Calculations on sodium manganese(III) oxide (space group P1̄) with PBE yield a maximum site-projected spin moment of 3.428 μB. As measured, NaMnO2 (P-1) has an ordered moment of 2.92 μB (for Mn, neutron powder diffraction).
With LAK, we obtain for cubic SrVO₃ (ferromagnetic) (remark: doubtful) a maximum site-projected spin moment of 1.044 μB.
With revPBE+U, we obtain for CdCl2-type cobaltous chloride (space group R3̄m) a maximum site-projected spin moment of 2.719 μB. Measurements on it find an ordered moment of 3.1 μB (rhombohedral, for Co, neutron diffraction).
Calculations on Sr₂NiTeO₆ (space group P4/mcc) with HSE06 (remark: not the ground state) yield a maximum site-projected spin moment of 1.708 μB.
With r2SCAN+rVV10, we obtain for ScBi2FeO6 (space group R3) a maximum site-projected spin moment of 4.091 μB.
Calculations on weberite-type Na₂CoGaF₇ with PBE+U yield a maximum site-projected spin moment of 2.800 μB.
With PBE+U, we obtain for Eu₂Ni₁₂P₇ (space group P6̄) a maximum site-projected spin moment of 6.640 μB.
With r2SCAN, we obtain for BaV₃O₆ (space group R3m) a maximum site-projected spin moment of 1.660 μB.
Calculations on Ta₄MnS₈ (space group P6₃/mmc) ((0001) biaxial strain, ε = -1.2%) with PBE yield a maximum site-projected spin moment of 3.847 μB, an E_strain of 4.341 meV per atom and an average in-plane stress (σxx + σyy)/2 (tensile > 0) of -3.028 GPa. Measurements on unstrained Mn0.25TaS2 (alloy) find an ordered moment of 4.2 μB (for Mn, 4.2 K).
Calculations on rutile cobaltous fluoride with WC yield a maximum site-projected spin moment of 2.602 μB. Experiment gives CoF2 (P42/mnm) an ordered moment of 2.57 μB (rutile, powder, for Co, neutron diffraction).
With PBE+U, we obtain for Ca₂CoSi₂O₇ (space group P4̄2₁m) a maximum site-projected spin moment of 2.700 μB. As measured, it has an ordered moment of 3.1 μB (for Co, give or take 0.2, at 2 K, by neutron diffraction, on a single crystal).
With PBE, we obtain for YMn₈Fe₄ (space group I4/mmm) a maximum site-projected spin moment of 2.010 μB.
Calculations on BaFe2V2O9 (space group Cmc21) with PBE+U yield a maximum site-projected spin moment of 4.190 μB.
Calculations on MoSn₂S₆ (space group C2/m) ((001) biaxial strain, ε = -2.4%) with HSE06 yield a maximum site-projected spin moment of 1.702 μB.
Calculations on Gd₂Fe₇P₄ (space group Pmn2₁) with PBE+U yield a maximum site-projected spin moment of 6.880 μB.
Calculations on EuMo₂Fe₁₀ (space group Immm) with PBE+U yield a maximum site-projected spin moment of 6.700 μB.
With PBE, we obtain for orthorhombic MnCoGe a maximum site-projected spin moment of 3.180 μB. In experiments on it, the ordered moment is 3.54 μB (for Mn, 1.2 K, neutron powder diffraction).
Calculations on CoAg₂Al (space group P3m1) (-0.75% [112̄0] uniaxial strain) with PBEsol (remark: doubtful) yield a maximum site-projected spin moment of 1.122 μB.
With r2SCAN+rVV10, we obtain for FeCr2O4 (space group Fd-3m) (-2% biaxial strain in the (001) plane) a maximum site-projected spin moment of 3.199 μB.
Calculations on BaFe2B2O6 (space group I4/mcm) with PBE+U yield a maximum site-projected spin moment of 3.740 μB.
Calculations on Ag₂CrI₆O₁₈ (space group R3̄) with r2SCAN yield a maximum site-projected spin moment of 2.110 μB.
With PBE+U, we obtain for LaCo₄Ni₃O₁₂ (space group Im3̄) a maximum site-projected spin moment of 1.770 μB.
With r2SCAN+rVV10, we obtain for europium monotelluride (space group Fm3̄m) a maximum site-projected spin moment of 6.559 μB, a Poisson's ratio (Voigt–Reuss–Hill average) of 0.237, an aggregate compressional wave velocity VP of 3.254 km s⁻¹, a polycrystalline transverse sound velocity of 1.910 km s⁻¹ and a Debye temperature ΘD from the average sound velocity of 194.3 K. Experimentally, it has an ordered moment of 6.94 μB (NaCl type, for Eu, extrapolated to 0 K) and a Debye temperature of 140 K (calorimetric, specific heat).
With HSE06+D3(BJ), we obtain for BaVS3 (space group P63/mmc) (on the lattice of BaZrS3) a maximum site-projected spin moment of 1.333 μB.
With PBE, we obtain for NbW₃CrN₅ (space group P3m1) (remark: doubtful) a maximum site-projected spin moment of 0.767 μB.
Calculations on perovskite KNiF3 (space group Pm-3m) with PBE (remark: not the ground state) yield a maximum site-projected spin moment of 1.827 μB. Experiment gives it an ordered moment of 1.9 μB (perovskite, for Ni, neutron diffraction).
Calculations on Na₂Ti₄Cr₂O₁₃ (space group C2/m) with r2SCAN yield a maximum site-projected spin moment of 2.170 μB.
Calculations on GdBi₂O₄I (space group P4/mmm) (at 4 gigapascals) with PBEsol yield a maximum site-projected spin moment of 6.774 μB.
With r2SCAN, we obtain for Ni2Te3O9 (space group P63/m) a maximum site-projected spin moment of 1.270 μB.
With revPBE, we obtain for a two-dimensional structure of iron trichloride (remark: not the ground state) a maximum site-projected spin moment of 3.840 μB.
With LDA, we obtain for CrN (space group I4/mmm) a maximum site-projected spin moment of 1.556 μB. Experimentally, CrN (orthorhombic, Pnma) has an ordered moment of 2.4 μB (for Cr).
Calculations on TiTaNbCo₉ (space group Amm2) with PBE yield a maximum site-projected spin moment of 0.867 μB.